Task: estimate the PBEsol result for fct PtCo.
Answer: ρ0λ averaged over transport directions 5.829 10⁻¹⁶ Ω m², basal-plane ρλ 5.453 10⁻¹⁶ Ω m² and product of resistivity and electron mean free path along the c direction 6.761 10⁻¹⁶ Ω m²

Task: estimate the PBE result for PtMn in P4/mmm.
Answer: ρ0λ averaged over transport directions 11.74 10⁻¹⁶ Ω m², basal-plane ρλ 17.46 10⁻¹⁶ Ω m² and product of resistivity and electron mean free path along the c direction 7.089 10⁻¹⁶ Ω m²

Task: estimate the optB86b-vdW result for tetragonal RhAg in P4/mmm.
Answer: ρ0λ averaged over transport directions 6.093 10⁻¹⁶ Ω m², basal-plane ρλ 5.375 10⁻¹⁶ Ω m² and product of resistivity and electron mean free path along the c direction 8.316 10⁻¹⁶ Ω m²

Q: What does PBE give for hexagonal Al₅Ti in P6̄2m?
A: The ρ0λ averaged over transport directions is 11.39 10⁻¹⁶ Ω m², the basal-plane ρλ is 14.40 10⁻¹⁶ Ω m², the product of resistivity and electron mean free path along the c direction is 8.027 10⁻¹⁶ Ω m² and the enthalpy of mixing ΔH_mix with respect to pure P63/mmc titanium and P63/mmc aluminum is -91.33 meV per atom.

Task: estimate the PBE result for CoIr in P4/mmm.
Answer: ρ0λ averaged over transport directions 4.390 10⁻¹⁶ Ω m², basal-plane ρλ 4.214 10⁻¹⁶ Ω m² and product of resistivity and electron mean free path along the c direction 4.788 10⁻¹⁶ Ω m²

Task: estimate the PBEsol result for hcp Co in P6₃/mmc.
Answer: ρ0λ averaged over transport directions 5.993 10⁻¹⁶ Ω m², basal-plane ρλ 7.007 10⁻¹⁶ Ω m² and product of resistivity and electron mean free path along the c direction 4.648 10⁻¹⁶ Ω m²
When Co (P63/mmc) is measured, the product of resistivity and mean free path is 12.2 10⁻¹⁶ Ω m² (film, by Fuchs' model, Fuchs-Sondheimer fit of resistivity against thickness).

Task: estimate the PBEsol result for tetragonal PdRu in P4/mmm.
Answer: ρ0λ averaged over transport directions 3.961 10⁻¹⁶ Ω m², basal-plane ρλ 4.533 10⁻¹⁶ Ω m², product of resistivity and electron mean free path along the c direction 3.162 10⁻¹⁶ Ω m², enthalpy of mixing ΔH_mix with respect to pure Fm3̄m palladium and Fm3̄m ruthenium 215.4 meV per atom, ν_VRH 0.295 and aggregate compressional wave velocity VP 6.001 km/s